Calculated properties

Task: estimate the PBEsol result for tetragonal VFe₃ in I4/mmm (remark: doubtful).
Answer: average volume per atom 11.4 A^3/atom

Task: estimate the HSE06 result for monoclinic Sc₄SnBiTe₂ in P2/m.
Answer: computed energy gap 0.00 eV

Q: What does PBEsol give for SnGeCSi5 in P222 (-1.5% uniaxial strain along [001])?
A: The DOS within ~0.2 eV of E_F is 0.167 states/eV per atom, the strain energy E_s is 1.301 meV per atom and the stress along the uniaxial loading direction (positive for tension) is -1.456 GPa.

Task: estimate the PET-OMat-S (machine-learned potential) result for trigonal Sc₉In₂GaN₃ in P3̄m1.
Answer: compression modulus 106 GPa

Q: What does optB88-vdW+SOC give for tetragonal V₃As₂ in P4/m?
A: The magnetic moment is 0.18 μB/atom.

Q: What does rVV10 give for monoclinic C₂H₃N in P2₁/c (at 3 gigapascals) (remark: without LO-TO splitting)?
A: The highest phonon wavenumber at q = 0 (without LO–TO splitting) is 3065 cm-1.
In experiments on C2H3N (P21/c) at ambient pressure, the highest zone-centre phonon is 3000 cm⁻¹ (81 K, infrared transmission).

Task: estimate the r²SCAN result for monoclinic RbNaCu₄Cl₄I₂ in Pm.
Answer: conduction-band effective mass 0.39 m0

Task: estimate the PBEsol result for trigonal TaWCN in P3m1.
Answer: computed energy gap 0.00 eV

Task: estimate the MACE-MPA-0 (machine-learned potential) result for tetragonal Ba₂Au₄GaGe₃ in P4̄m2.
Answer: modulus of rigidity (Hill average) 27.65 GPa, aggregate Young's modulus Y (VRH) 72.84 GPa, elastic stiffness constant C11 107.7 GPa, elastic stiffness constant C12 36.09 GPa, elastic stiffness constant C13 53.71 GPa and elastic stiffness constant C33 94.79 GPa

Task: estimate the MACE-MPA-0 (machine-learned potential) result for HgBe3S3Te in P3m1.
Answer: elastic stiffness constant C44 30.41 GPa, isotropic Poisson ratio (VRH) 0.305, polycrystalline P-wave velocity 4.979 km/s, transverse wave speed c_T in a polycrystalline solid 2.638 km/s and Debye characteristic temperature from elastic data 326.9 K

Task: estimate the PBEsol result for tetragonal Ni₃Cd in I4/mmm.
Answer: average volume per atom 12.4 A^3/atom

Task: estimate the SevenNet-l3i5 (machine-learned potential) result for monoclinic LuGa₃C₃ in Cc.
Answer: min. optical phonon freq. at Γ (imag. as negative) 78.19 cm-1

Task: estimate the TASK result for triclinic GaSe₂ in P1.
Answer: conduction-band effective mass 0.30 m0

Task: estimate the r²SCAN result for monoclinic MnPd₂ in C2/m.
Answer: heat of formation -0.44 eV atom⁻¹

Q: What does HSE06 give for ScB4P5 in I-4?
A: The computed energy gap is 1.82 eV.

Q: What does PET-OMAD-S (machine-learned potential) give for hexagonal Nb₄GeC₃ in P6₃/mmc?
A: The heat of formation is -0.64 eV atom⁻¹.

Task: estimate the r²SCAN+rVV10 result for tetragonal CrHfCN in I4̄m2.
Answer: computed energy gap 0.00 eV

Task: estimate the SCAN+rVV10 result for trigonal TlNiScF₆ in P312.
Answer: magnetic moment 0.22 μB/atom

Q: What does WC give for rhombohedral KNbO3 in R3m (-1.5% biaxial strain in the (11-20) plane)?
A: The average volume per atom is 12.6 A^3/atom.
As measured, unstrained KNbO3 (P4mm) has a volume of 12.98 Å³/atom (diffraction).

Task: estimate the TASK result for C10H4F2O2S in Pnma (at 6 GPa).
Answer: computed lowest direct bandgap 3.941 eV

Task: estimate the PET-OMat-S (machine-learned potential) result for hexagonal LuNi₅ in P6/mmm (+1% axial strain in the [0001] direction).
Answer: average volume per atom 13.2 A^3/atom
When unstrained LuNi5 (P6/mmm) is measured, the volume is 13.39 Å³/atom (diffraction).

Task: estimate the PBEsol result for V5Ge3 in P63/mcm (+2% uniaxial strain along [1-100], other dimensions held).
Answer: magnetic moment 0.12 μB/atom

Q: What does PBE0@PBE give for orthorhombic Y₂TaNbO₈ in Pnc2 (at 12 gigapascals)?
A: The computed energy gap is 5.83 eV.

Task: estimate the PBEsol+SOC result for PdCrS4 in P2/m.
Answer: magnetic moment 0.39 μB/atom

Task: estimate the OFR2 result for cubic TiMo in Fd3̄m.
Answer: computed energy gap 0.00 eV

Task: estimate the r²SCAN+D3(BJ) result for tetragonal KMnAs in P4/nmm (remark: not the ground state; doubtful: it includes the strain energy of another functional's geometry).
Answer: heat of formation -0.38 eV atom⁻¹

Q: What does r²SCAN+rVV10 give for rhombohedral Y₂IrCu₃ in R3̄m?
A: The average volume per atom is 16.6 A^3/atom.

Task: estimate the PET-MAD-S 1.6 (machine-learned potential) result for orthorhombic In₅AlSb₆ in C222 (remark: without LO-TO splitting).
Answer: highest phonon wavenumber at q = 0 (without LO–TO splitting) 292 cm-1

Task: estimate the HSE06 result for tetragonal U₂Ta in I4/mmm.
Answer: DOS within ~0.2 eV of E_F 1.515 states/eV per atom and Fermi velocity averaged over the Fermi surface 3.078 10⁵ m/s

Task: estimate the r²SCAN+rVV10 result for trigonal SnPtS₄ in P3m1.
Answer: heat of formation -0.54 eV atom⁻¹

Task: estimate the LDA result for Bi3AlO in Pm-3m.
Answer: min. optical phonon freq. at Γ (imag. as negative) -62.27 cm-1

Task: estimate the HSE06 result for Y7Ni2TeSe in Imm2 (+1% uniaxial strain along [001], other dimensions held) (remark: doubtful: the average over energy may be far from the value at the Fermi level itself, and can even change the other way).
Answer: DOS within ~0.4 eV of E_F 0.641 states/eV per atom